Task: estimate the DFT-r2SCAN result for Sc3NiH4 in P4/mmm.
Answer: magnetization M 0.0 μ_B/atom

Q: What does DFT-r2SCAN give for rhombohedral YWN3 in R3c, #161?
A: The mass density is 8.55 g cm⁻³, the energy relative to the most stable decomposition products is 46 meV per atom and the atomization energy per atom is 6.47 eV/atom.

Task: estimate the the Bethe-Salpeter equation (on r²SCAN's bands) result for rhombohedral K2Au3S2I in R-3m, #166.
Answer: BSE-calculated electron–hole binding energy of the lowest-lying spin-singlet exciton 0.196 eV, energy offset ΔE of the lowest optically bright exciton from the lowest singlet state 0.000 meV, energy of the first non-dark singlet exciton relative to the lowest singlet 0.000 meV, total oscillator strength of the lowest bright exciton 1.23 per nm³ and oscillator strength f of the lowest-energy bright exciton, maximized over light polarization 1.9 per nm³

Q: What does r²SCAN+rVV10 give for the (011) surface of monoclinic P4O6Se in P2_1/c, #14?
A: The γ_surf is 0.1 J m-2.

Q: What does DFT-r2SCAN give for the (11-20) surface of hexagonal SbN (antimony nitride) in P6_3mc, #186?
A: The γ_surf is 0.0 J m-2.

Task: estimate the r²SCAN+rVV10 result for cubic Cu3Sn2Si3P6 in I-43m, #217.
Answer: cell volume per atom 18 A^3/atom

Q: What does DFT-r2SCAN give for tetragonal ScSi (scandium monosilicide) in I4_1/amd, #141 (spin-orbit: if heavy)?
A: The r2SCAN resistivity of a square wire of width 8 nm at room temperature, including any spin-orbit correction is 50.1 μΩ·cm.

Q: What does Boltzmann equation in PET-OMat, on a structure that the potential relaxed and DFT didn't give for orthorhombic Fe2O3 (iron(III) oxide) in Imm2, #44 (temperature: 300)?
A: The MLIP-predicted mean relative line width of the phonon modes at room temperature from the Peierls-Boltzmann equation is 4.14 %, the ratio of coherences' conductivity κC to total lattice thermal conductivity at room temperature (Boltzmann equation, machine-learned force field) is 6.07 %, the four-phonon scattering rate normalized to the total rate for heat-carrying phonons at room temperature (BTE with MLP force constants) is 34.5 % and the thermal-conductivity-weighted median phonon mean free path at room temperature from the BTE with a machine-learning interatomic potential is 8.3 nm.

Task: estimate the r²SCAN, from the Fermi surface result for Fe3Ni in Fm-3m.
Answer: mean intraband plasma frequency 6.73 eV

Q: What does DFT-HSE06 give for MgInGaSnP4 in I-4?
A: The magnetization M is 0.0 μ_B/atom.

Task: estimate the r²SCAN+rVV10 result for the (103) surface of tetragonal Ag2ZnGeTe4 in I-4, #82.
Answer: γ_surf 0.5 J m-2

Task: estimate the DFT-r2SCAN result for rhombohedral Sr3SnS4 in R3m, #160.
Answer: modulus of rigidity 25 GPa and Young modulus 64 GPa

Q: What does r²SCAN+D4 give for monoclinic Y5N3F4 in C2/m, #12 (remark: the magnetic order is undecided)?
A: The magnetization M is 0.0 μ_B/atom.

Q: What does r²SCANh give for orthorhombic ScSbS3 in Pnma, #62?
A: The static k value is 24.

In the lab, Y3TaO7 (C2221) shows a volume of 13.17 Å³/atom (diffraction).
Task: estimate the r²SCAN, at 300 K with vibrations result for orthorhombic Y3TaO7 in C222_1, #20.
Answer: V(300 K) from r2SCAN with phonon contributions 13.39 A^3/atom

Q: What does DFT-PBEsol give for trigonal In4Se2S3 in P-3m1, #164?
A: The modulus of rigidity is 14 GPa and the Young modulus is 37 GPa.